First-principles data

[AM05] NiO in No. 166: G_Hill = 74.77 GPa, E_Hill = 201.9 GPa, stiffness matrix element C11 = 327.6 GPa, stiffness matrix element C12 = 171.1 GPa, stiffness matrix element C13 = 187.7 GPa, stiffness matrix element C33 = 273.9 GPa [observed: shear modulus = 90.5 GPa (trigonal, single crystal, 296 K, Hill average from single-crystal constants, ultrasonic pulse), Young's modulus = 231.9 GPa (single crystal, 298 K, Voigt-Reuss-Hill average of measured pseudocubic elastic constants)]
[GGA-PBE] SnCO4 in Cc: G_Hill = 23.71 GPa, E_Hill = 60.13 GPa, νH = 0.268, longitudinal acoustic velocity (polycrystalline average) = 4.321 km/s, shear sound speed (polycrystalline) = 2.434 km/s
[GGA-PBEsol] In₂AlP₃ in No. 119: G_Hill = 35.90 GPa, E_Hill = 92.55 GPa, stiffness matrix element C11 = 129.9 GPa, stiffness matrix element C12 = 33.77 GPa, stiffness matrix element C13 = 57.29 GPa
[MACE-MPA-0 (machine-learned potential)] PtFe₅ in No. 65: G_Hill = 76.08 GPa, E_Hill = 203.2 GPa
[SevenNet-0 (machine-learned potential)] Co4AlSi in P-6m2: G_Hill = 61.19 GPa, E_Hill = 165.7 GPa, stiffness matrix element C11 = 290.1 GPa, stiffness matrix element C12 = 170.2 GPa, stiffness matrix element C13 = 92.58 GPa, stiffness matrix element C33 = 410.6 GPa
[GGA-PBE] BAlAsBi in No. 156 (remark: doubtful): G_Hill = 43.77 GPa, E_Hill = 107.6 GPa, stiffness matrix element C11 = 131.3 GPa, stiffness matrix element C12 = 39.39 GPa, stiffness matrix element C13 = 22.16 GPa, stiffness matrix element C33 = 165.4 GPa
[EAM (force field)] Pd in No. 225: G_Hill = 37.98 GPa, E_Hill = 107.0 GPa, structural energy difference ΔE relative to the hcp phase = -3.02 meV atom⁻¹, νH = 0.409, longitudinal acoustic velocity (polycrystalline average) = 4.534 km/s, shear sound speed (polycrystalline) = 1.778 km/s [observed: shear modulus = 43.5 GPa (fcc), Young's modulus = 123 GPa (polycrystal, conventional grain size), Poisson's ratio = 0.39 (296 K, annealed), longitudinal speed of sound = 4540 m/s, or 4.54 km/s (fcc, 293 K), transverse speed of sound = 1.9 km/s (fcc)]
[PET-OMat-S (machine-learned potential)] ordered PtNiGe₀.₅Si₁.₅ in No. 6: G_Hill = 62.36 GPa, E_Hill = 165.4 GPa, νH = 0.327, longitudinal acoustic velocity (polycrystalline average) = 4.989 km/s, shear sound speed (polycrystalline) = 2.532 km/s, Debye characteristic temperature from elastic data = 349.1 K